DFT results

When IrPt4Ag3 (P3m1) is calculated with DFT (PBEsol), the cell parameter a is 2.756 Å, the lattice parameter c is 18.75 Å, the volumetric mass density is 17.45 g/cm^3, the mean distance to the closest neighbouring atom is 2.748 Å, the d_min(Ag–first shell) is 2.756 Å and the longest center-to-vertex distance in the Ag coordination polyhedron is 2.889 Å.
When SrMg₂La (Fm3̄m, cubic) is calculated with WC, the formation energy from the elements is -0.04 eV/atom.
We ran HSE06 hybrid DFT on K₂MgCl₂I₂ (I4/mmm, tetragonal) and found that its cell parameter a is 5.048 Å, its lattice parameter c is 17.93 Å, its volumetric mass density is 3.106 g/cm^3, its mean distance to the closest neighbouring atom is 2.899 Å, its d_min(I–first shell) is 2.921 Å and its longest center-to-vertex distance in the I coordination polyhedron is 2.921 Å.
We ran DFT (PBEsol) on Li₃NbO₈ (I4̄2m, tetragonal) and found that its C33 is 67.86 GPa, its C44 is 16.18 GPa, its Voigt-Reuss-Hill Poisson ratio ν_VRH is 0.272, its polycrystalline P-wave velocity is 5.390 km s⁻¹, its polycrystalline shear wave velocity is 3.015 km s⁻¹ and its Debye temperature (elastic) is 456.0 K.
When Ga4As3N (Pm-3m) is calculated with MS-B86bl, the volume is 17.1 Å^3/atom.
We ran HSE06 hybrid DFT on alpha-PbO₂ (Pbcn, orthorhombic) (at 6 GPa) and found that its theoretical Eg is 0.46 eV. In experiments on PbO2 (β, P42/mnm) at ambient pressure, the optical gap is 1.7 eV.
When Pt₆Cu₈SnPb (P1̄, triclinic) (-1% biaxial strain in the (001) plane) is calculated with PET-OMat-S (machine-learned potential), the volume is 14.6 Å^3/atom.
We ran HSE06 hybrid DFT on CoNiCu₃Al₅ (P4mm, tetragonal) and found that its formation energy from the elements is -0.41 eV/atom.
We ran DFT (PBEsol) on Au₃PTe₂S₂ (Pc, monoclinic) (on the lattice of Ag3PTe2S2) (remark: doubtful) and found that its hole conductivity effective mass (directional harmonic mean) is 1.546 m₀.
We ran vdW-DF-cx on Nb₆MoPd (I4/mmm, tetragonal) (-1.5% biaxial strain in the (110) plane) and found that its DOS within ~0.2 eV of EF is 0.796 states/eV per atom.
We ran r2SCAN meta-GGA on Ti3TaNb2GeSi2 (Ima2) and found that its DOS within ~0.4 eV of EF is 0.738 states/eV per atom and its energy relative to the Amm2 ordering is -0.207 meV per atom.
We ran DFT (PBEsol) on TaNbCo2Al4 (P-4m2) and found that its lowest q = 0 optical phonon frequency ν_opt (minus sign if imaginary) is 105.3 cm-1.
We ran SevenNet-l3i5 (machine-learned potential) on Sn₇C₇Si₂ (P3m1, trigonal) (remark: doubtful: it relaxed to a cell whose proportions differ from the given one's by over 8%) and found that its formation energy from the elements is 0.96 eV/atom.
We ran r²SCAN+rVV10+SOC on Pb₃Zn₅S₆Te₂ (P3m1, trigonal) (on the lattice of Cd3Zn5S6Te2) and found that its theoretical lowest direct band-gap energy E_dir is 0.972 eV.
We ran r2SCAN meta-GGA on Ti₃Mo₃C₄ (P3m1, trigonal) and found that its theoretical Eg is 0.00 eV.
When ScTaO₄ (P2₁2₁2, orthorhombic) is calculated with HSE06 hybrid DFT, the theoretical Eg is 4.83 eV.
We ran r2SCAN meta-GGA on CoAuAgSn₂ (P3m1, trigonal) (spins ferromagnetic) and found that its theoretical Eg is 0.00 eV.
When post-aragonite SrCO₃ (Pmmn, orthorhombic) is calculated with r²SCAN+rVV10, the theoretical Eg is 5.24 eV.
When Nb2CoIrNi8 (P-4m2) (+1.6% uniaxial strain along [100], other dimensions held) is calculated with r2SCAN meta-GGA, the total magnetic moment per atom is 0.35 Bohr magnetons per atom.
We ran r2SCAN meta-GGA on cassiterite (SnO₂) (+0.8% uniaxial strain along [110]) and found that its theoretical lowest direct band-gap energy E_dir is 1.722 eV. Experimentally, unstrained SnO2 (P42/mnm) has a band gap of 3.54 eV.
When Zr4NiPtGe2Si2 (Cm) is calculated with DFT-LDA, the DOS within ~0.2 eV of EF is 0.498 states/eV per atom.
We ran WC on BaPd (Pnma) (on the lattice of BaAu) and found that its theoretical Eg is 0.00 eV.
When RhC₄N₂H₄Br₂ (Cmmm, orthorhombic) is calculated with r²SCAN+rVV10, the total magnetic moment per atom is 0.08 Bohr magnetons per atom.
We ran rVV10 on C20H10N2 (P-1) (at 1.5 GPa) and found that its volume is 9.2 Å^3/atom. Experiment gives C20H10N2 (P-1) at ambient pressure a volume of 10.24 Å³/atom (100 K, diffraction).
We ran r²SCAN+rVV10 on Ba₂PtNi₃ (R3̄m, rhombohedral) and found that its DOS within ~0.2 eV of EF is 0.448 states/eV per atom.
When ScAsO4 (P21/c) is calculated with SevenNet-l3i5 (machine-learned potential), the modulus of rigidity (Hill average) is 105.1 GPa, the VRH-averaged elastic modulus E is 262.4 GPa, the Voigt-Reuss-Hill Poisson ratio ν_VRH is 0.248, the polycrystalline P-wave velocity is 8.142 km s⁻¹, the polycrystalline shear wave velocity is 4.712 km s⁻¹ and the Debye temperature (elastic) is 705.6 K.
When TiWO₅ (Cm, monoclinic) is calculated with r2SCAN meta-GGA, the cell parameter a is 12.54 Å, the lattice parameter b is 3.792 Å, the lattice parameter c is 3.884 Å, the volumetric mass density is 5.606 g/cm^3, the mean distance to the closest neighbouring atom is 1.808 Å and the conventional unit-cell parameter β is 90.47 degrees.
When Ca₂Hf₂Ni₁₁Pd (I4/mmm, tetragonal) is calculated with DFT (PBEsol), the formation energy from the elements is -0.20 eV/atom.
We ran DFT (PBEsol) on Ta₅Sb (P6̄2m, hexagonal) and found that its DOS within ~0.2 eV of EF is 0.921 states/eV per atom and its ΔE relative to P2/m is 224.7 meV per atom.
We ran vdW-DF2 on ZnCoCr₃AlSe₈ (R3m, rhombohedral) (remark: not the ground state) and found that its total magnetic moment per atom is 0.84 Bohr magnetons per atom.
We ran DFT (PBEsol) on WPd₆Ga (P4/mmm, tetragonal) and found that its formation energy from the elements is -0.29 eV/atom.
We ran MACE-MPA-0+D3(BJ) (machine-learned potential) on ordered BaPdSe₀.₅S₁.₅ (C2, monoclinic) and found that its volume is 25.4 Å^3/atom.